DFT results

Experiment gives Al2O3 (C2/m) a = 11.854, b = 2.904, c = 5.622 Å (neutron powder diffraction, on the paper's own axes). Experiment gives Al2O3 (θ, C2/m) at ambient pressure a density of 3.69 g/cm³. theta-Al2O3 (C2/m) (at 4.5 GPa) was studied in r2SCAN, where its cell length a equals 11.69 Å, its cell parameter along the b axis equals 2.890 Å, its lattice constant c equals 5.589 Å, its mass density equals 3.698 g cm⁻³, its mean nearest-neighbor separation equals 1.775 Å and its shortest O–X distance (X in the first shell) equals 1.745 Å.
cubic FePbF6 (Fm-3m, No. 225) was studied in PBEsol+DMFT, where its calculated band gap equals 0.00 eV.
Within r2SCAN+D3(BJ), CsCl-type BaTe (at 3 GPa) is found to have a calculated band gap of 0.90 eV.
cubic TiV4W (F-43m, No. 216) was studied in r2SCAN, where its cell length a equals 6.999 Å, its mass density equals 8.437 g cm⁻³, its mean nearest-neighbor separation equals 2.613 Å, its shortest Ti–X distance (X in the first shell) equals 2.901 Å and its longest Ti bond length in the first coordination shell equals 3.031 Å.